According to MS-PBEl, D019 trititanium aluminide has a volume of 16.7 Å^3/atom. As measured, it has a volume of 16.72 Å³/atom (300 K, diffraction). According to vdW-DF2, strontium titanium niobium oxide (Sr2TiNbO6) (I4/m) (uniaxial strain ε = +2% along [110]) has a density of states N(E) averaged over approximately EF ± 0.2 eV of 0.232 states/eV per atom. At the DFT (LDA) level, Ti3MgC (Pm-3m) shows a bulk elastic modulus of 149 GPa. According to SevenNet-0 (machine-learned potential), FeNi7 intermetallic (Fm-3m) has a frequency of the lowest Γ-point optical mode (negative values denote imaginary frequencies) of 135.1 cm^-1. At the MS-B86bl level, Ir6Cd3Al2Ga intermetallic (Cmmm) (remark: doubtful: it includes the strain energy of another functional's geometry) shows an E_form of -0.25 eV atom⁻¹. At the hybrid DFT (HSE06) level, yttrium zinc antimonide (Y2ZnSb) (Amm2) shows a calculated Eg of 0.00 eV. At the DFT (r2SCAN) level, Na2HfCl2Br4 (C2/m) (remark: doubtful: two programs disagree under PBEsol) shows a lattice parameter a of 12.16 Å. According to rigid-ion Morse (force field), rhombohedral barium titanate (+1.6% equibiaxial strain in (11-20)) (remark: doubtful) has an E_strain of 6.843 meV per atom and a mean in-plane stress σ∥ (positive = tensile) of 5.221 GPa.